Simulation summary

We ran r²SCAN on In7P4As3 [Cm] (+2.4% biaxial strain in the (001) plane) and found that its calculated minimum vertical band gap is 0.353 eV.

When ordered Sn0.4Si0.6C [R3m] (+3% biaxial strain in (10-10), no Poisson relaxation) is calculated with PBEsol, the directional harmonic mean hole mass ⟨1/m_h*⟩⁻¹ is 0.436 m_0, the E_strain is 29.89 meV/atom and the half-trace of the in-plane stress tensor (compression negative) is 12.04 GPa.

We ran LDA on CoNi2Si6 [Immm] and found that its cell volume per atom is 12.5 Å³/atom.

We ran PW91 on ordered LiTa0.5Nb0.5O3 [R3] and found that its cell volume per atom is 10.9 Å³/atom.

We ran PBEsol on ordered Hf0.5Ti0.5IrSi2 [Pm] (at 1.5 GPa) and found that its mean density of states in a window of roughly ±0.2 eV centred on E_F is 0.546 states/eV per atom.

When In3Si6N11 [P4bm] is calculated with PBEsol, the calculated density is 4.779 g/cc, the average distance from each atom to its closest neighbor is 1.800 Å, the lattice parameter along the a axis is 9.749 Å, the unit-cell parameter c is 4.877 Å and the mean distance between the In site and its first-shell neighbors is 2.375 Å.

We ran PBEsol on the lead germanide PbGe3 [P-6m2] and found that its calculated density is 6.540 g/cc, its average distance from each atom to its closest neighbor is 2.517 Å, its lattice parameter along the a axis is 4.224 Å, its unit-cell parameter c is 13.97 Å and its average distance from the Pb site to its 4 nearest neighbors is 2.733 Å.

When Ga2AlBN4 [Cm] (at 6 GPa) is calculated with rVV10, the calculated E_gap is 1.77 eV.

We ran PBE+D3(BJ) on the cesium strontium zinc bromide Cs2SrZnBr6 [I4/m] (remark: doubtful: it includes the strain energy of another functional's geometry) and found that its enthalpy of formation is -1.83 eV per atom.

We ran PBE+D3(BJ) on Mo2S3Se [P21/m] (+1.5% uniaxial strain along [010]) and found that its distance from selenium to the furthest atom in its first coordination sphere is 2.528 Å and its average lateral strain is -0.279 %.

We ran PBE on the tungsten cobalt boride WCoB [Pnma] and found that its cell volume per atom is 10.3 Å³/atom. In experiments on it, the volume is 10.20 Å³/atom (diffraction).

When CoPt3Ni2Cu6 [Pmm2] (+2.4% biaxial strain in the (100) plane) is calculated with PBEsol, the mean density of states in a window of roughly ±0.4 eV centred on E_F is 0.829 states/eV per atom, the spin polarization near the Fermi level is -22.10 %, the maximum spin magnetic moment on a single atom is 1.639 μ_B and the half-trace of the in-plane stress tensor (compression negative) is 7.604 GPa.

When ordered Ti0.5Zr0.5Si2 [F222] is calculated with PBEsol, the cell volume per atom is 15.1 Å³/atom.

When SnSiGe2O8 [P-1] is calculated with r²SCAN, the directional harmonic mean hole mass ⟨1/m_h*⟩⁻¹ is 1.353 m_0.

We ran r²SCAN on AlZrCN [P4/mmm] (+1.5% biaxial strain parallel to (001)) (remark: without LO-TO splitting) and found that its highest phonon wavenumber at q = 0 (without LO–TO splitting) is 631 1/cm.

When Sr4Cd4Pb3Te3 [Cm] (-3% biaxial strain in the (001) plane) is calculated with PBE, the lattice parameter along the a axis is 16.88 Å, the length of lattice vector b is 4.376 Å, the unit-cell parameter c is 14.51 Å, the calculated density is 6.463 g/cc, the average distance from each atom to its closest neighbor is 3.092 Å and the min. Pb–1NN distance is 2.922 Å.

We ran PET-OMat-S (machine-learned potential) on intermetallic TaWMo [Fmm2] (-0.8% biaxial strain parallel to (001)) and found that its E_strain is 2.363 meV/atom and its half-trace of the in-plane stress tensor (compression negative) is -2.892 GPa.

We ran PBE on hcp Fe [P63/mmc] (+2.25% biaxial strain in the (10-10) plane, other dimensions held) (remark: doubtful) and found that its minimum optical phonon frequency ω_min at the Γ point (imaginary modes negative) is 215.9 1/cm.

When the lead silicide PbSi3 [P-4m2] is calculated with PBE, the mean density of states in a window of roughly ±0.2 eV centred on E_F is 0.058 states/eV per atom.

When the yttrium scandium gallium nitride YSc2GaN4 [C2/m] is calculated with PET-MAD-S 1.6 (machine-learned potential), the minimum optical phonon frequency ω_min at the Γ point (imaginary modes negative) is -96.27 1/cm.

We ran r²SCAN on B2 TiCo and found that its elastic Debye temperature θ_D is 506.8 K. As measured, it has a Debye temperature of 400 K (from elastic constants, quoted from Siethoff).

We ran MACE-MPA-0 (machine-learned potential) on TaNbO4 [Cmmm] (at 5 GPa) and found that its cell volume per atom is 11.9 Å³/atom.

We ran PW91 on a freestanding sheet of Sn2NBr and found that its conduction band minimum below the vacuum level is 4.79 eV.

When ordered In0.5GaAl0.5O3 [R3] is calculated with r²SCAN (remark: doubtful), the directional harmonic mean hole mass ⟨1/m_h*⟩⁻¹ is 1.692 m_0.

When the cesium cobalt zirconium fluoride Cs2Co3ZrF12 [R-3m] is calculated with r²SCAN, the calculated gap between occupied and unoccupied bands at the sampled k-points (may overestimate the band gap, reported as 0 below 0.1 eV) is 1.74 eV.

When zinc-blende gallium monoarsenide [F-43m] is calculated with PBE, the empirically predicted hardness H_V is 6.119 GPa, the polycrystalline longitudinal elastic wave velocity v_l is 4.763 km s⁻¹, the S-wave velocity of the polycrystalline material is 2.832 km s⁻¹ and the elastic Debye temperature θ_D is 324.7 K. Measurements on GaAs (F-43m) find a microindentation hardness of 720 kgf/mm², a longitudinal speed of sound of 5.24 km/s, a transverse speed of sound of 3.35 km/s (300 K) and a Debye temperature of 346 K (zincblende, from elastic constants).

When TaCSi [Fdd2] (at 1.5 GPa) is calculated with PBE, the lattice parameter along the a axis is 5.311 Å, the unit-cell parameter c is 7.573 Å, the calculated density is 10.03 g/cc and the average distance from each atom to its closest neighbor is 2.031 Å.

When Co2B [I4/mcm] (+1.5% biaxial strain in the (001) plane) is calculated with PBE, the cell volume per atom is 8.8 Å³/atom. Experimentally, unstrained Co2B (I4/mcm) has a volume of 8.85 Å³/atom (diffraction).

We ran rev-vdW-DF2 on SnPt3SSe7 [P3m1] (+2.4% biaxial strain in the (0001) plane) and found that its mean density of states in a window of roughly ±0.4 eV centred on E_F is 0.249 states/eV per atom.

We ran MACE-MPA-0 (machine-learned potential) on CoNiSi4 [R-3m] (+1% uniaxial strain along [11-20]) and found that its E_strain is 0.749 meV/atom and its uniaxial stress σ (positive in tension) is 1.808 GPa.

When scandium orthotantalate (ScTaO4) [P-4m2] (at 1.5 GPa) is calculated with PBEsol, the lattice parameter along the a axis is 3.477 Å, the unit-cell parameter c is 5.115 Å, the calculated density is 7.784 g/cc, the average distance from each atom to its closest neighbor is 2.014 Å, the min. Ta–1NN distance is 1.979 Å and the distance from tantalum to the furthest atom in its first coordination sphere is 1.979 Å.

We ran GLLB-SC on TiSi3O8 [Immm] and found that its directional harmonic mean hole mass ⟨1/m_h*⟩⁻¹ is 2.054 m_0.